DFT results

compound & space group & system & method & remark & highest Γ-point phonon frequency [cm-1] & expt. \\
\hline
HfCoPt2Si4 & Pm & - & PET-OMat-S (machine-learned potential) & without LO-TO splitting & 433 & - \\
2H β-GaSe & - & (0001) biaxial strain, ε = -1.5% & PBE+D3(BJ) & without LO-TO splitting & 316 & unstrained GaSe (hexagonal layered (beta), P63/mmc): highest zone-centre phonon 306.4 cm⁻¹ (single crystal, Raman scattering) \\
Mg2ZrTiO6 & P4mm & - & DFT (PBEsol) & without LO-TO splitting & 814 & - \\
GaGeSbTe4 & I-4m2 & - & PET-OMat-S (machine-learned potential) & without LO-TO splitting & 135 & - \\
polar orthorhombic ZrO2 & - & (001) biaxial strain, ε = +1% & DFT (PBEsol) & without LO-TO splitting & 698 & unstrained ZrO2 (monoclinic, P21/c): highest zone-centre phonon 753 cm⁻¹ (powder, Raman spectroscopy) \\
TaZr2TiO8 & C2/m & - & MACE-MPA-0 (machine-learned potential) & without LO-TO splitting & 720 & - \\
GaS & - & ultrathin sheet & DFT (PBE) & without LO-TO splitting & 358 & - \\
rock salt TiC & Fm-3m & - & DFT (PBE) & without LO-TO splitting & 514 & - \\
Cs2YTa2O8 & P4/mmm & - & SevenNet-0 (machine-learned potential) & without LO-TO splitting & 857 & - \\
SiO2 & Fd-3m & -1% biaxial strain in the (111) plane & Tersoff (force field) & without LO-TO splitting & 1259 & unstrained SiO2 (rutile (stishovite), P42/mnm): highest zone-centre phonon 967 cm⁻¹ (Raman scattering) \\
NaLuS2 & R-3m & - & PET-MAD-S 1.6 (machine-learned potential) & without LO-TO splitting & 290 & - \\
Na3AgO & Pm-3m & -2.4% biaxial strain in the (001) plane & MACE-MPA-0 (machine-learned potential) & without LO-TO splitting & 327 & - \\
B1 SiC & - & - & r2SCAN+D3(BJ) & without LO-TO splitting & 429 & SiC (3C (zinc blende), F-43m): highest zone-centre phonon 797.5 cm⁻¹ (292 K, FTIR reflectance) \\
NiAs2 & Fm-3m & - & MACE-MPA-0 (machine-learned potential) & without LO-TO splitting & 135 & - \\
WGe2SiO8 & Immm & - & PET-MAD-S 1.6 (machine-learned potential) & without LO-TO splitting & 856 & - \\
TeCrO6 & Pm & - & PBE+D3(BJ) & without LO-TO splitting & 1034 & - \\